K3Mo10O30 (No. 12) was studied in rVV10, where its lattice constant a equals 18.324 angstrom, its unit-cell parameter b equals 7.619 angstrom, its unit-cell parameter c equals 9.953 angstrom and its β equals 117.59 °.
SrHfO3 (No. 62) was studied in DFT-PBEsol, where its lattice constant a equals 5.782 angstrom, its unit-cell parameter b equals 8.132 angstrom and its unit-cell parameter c equals 5.741 angstrom. Measurements on it find a = 4.069 Å (perovskite, on the paper's own axes).
Within LAK, L12 LaPd3 (No. 221) is found to have a lattice constant a of 4.323 angstrom. When it is measured, a = 4.233 Å (ordered Cu3Au type).
OsO4 (No. 15) was studied in B3LYP (remark: it relaxed far from the starting structure), where its lattice constant a equals 10.199 angstrom, its unit-cell parameter b equals 6.489 angstrom, its unit-cell parameter c equals 8.733 angstrom and its β equals 113.41 °.
Within SCAN, rock-salt HfN (Fm-3m) is found to have a lattice constant a of 4.507 angstrom. In experiments on it, a = 4.525 Å (rock-salt).
Within DFT-PBEsol, palmierite-type Sr3(PO4)2 is found to have a lattice constant a of 5.366 angstrom and a unit-cell parameter c of 19.729 angstrom. In the lab, Sr3(PO4)2 (R-3m) shows a = 5.378, c = 19.754 Å (diffraction).
Within rVV10, H3PO4 (No. 14) is found to have a lattice constant a of 5.752 angstrom, a unit-cell parameter b of 4.791 angstrom, a unit-cell parameter c of 11.444 angstrom and a β of 94.65 °.
B1 CsH was studied in DFT-PBEsol, where its lattice constant a equals 6.248 angstrom. Experiment gives CsH (Fm-3m) a = 6.389 Å (rock-salt).